DFT results

With GGA-PBEsol, we obtain for orthorhombic ScTiIr in Pnma a lowest ω_opt(Γ) (< 0 if imaginary) of 59.47 1/cm. Calculations on tetragonal MgPd₅Al₄(110) surface in P4/mmm (slab thickness = 6.4 Å) with HSEsol (remark: doubtful: it includes the strain energy of another functional's geometry) yield an E_surf of 1.46 J/m². With GGA-PBEsol, we obtain for Lu_Sc in monoclinic ScCu₂O₄ in C2/c (1/4 substitution) (remark: doubtful: it relaxed to a cell whose proportions differ from the given one's by over 8%) a ΔE_sub of -0.32 eV. Calculations on neutral V_S (site 2 of 4) in a sheet of Sn₂PtS₄Se₂ (27-atom supercell) with r²SCAN (remark: doubtful) yield an E_vac − E_CBM of 4.88 eV. Calculations on Hg substituting for B in CuBS2 in I-42d (1 in 10) with HSE06 yield a calculated max. energy gap near EF of 2.877 eV and a calculated energy gap between occupied and unoccupied states of 0.000 eV. As measured, CuBS2 (I-42d) has an optical gap of 3.61 eV (at an unstated temperature, by diffuse reflectance, on a powder). With LDA, we obtain for tetragonal NaAlSi(100) surface in P4/nmm (slab thickness = 10.3 Å) an electron work function of 3.73 eV. With SOGGA, we obtain for a (100)-oriented film of ScMnSi (approximately 8 Å thick, indexed in the ordered unit cell, with Fe on the outermost Mn sites) a net spin moment of 0.63 μ_B/atom. With r²SCAN, we obtain for neutral Pt_Nb in rhombohedral Nb₃Mo₃PtAl in R3 (32-atom supercell) a density of states N(E) averaged over approximately EF ± 0.4 eV of 0.897 states/eV per atom.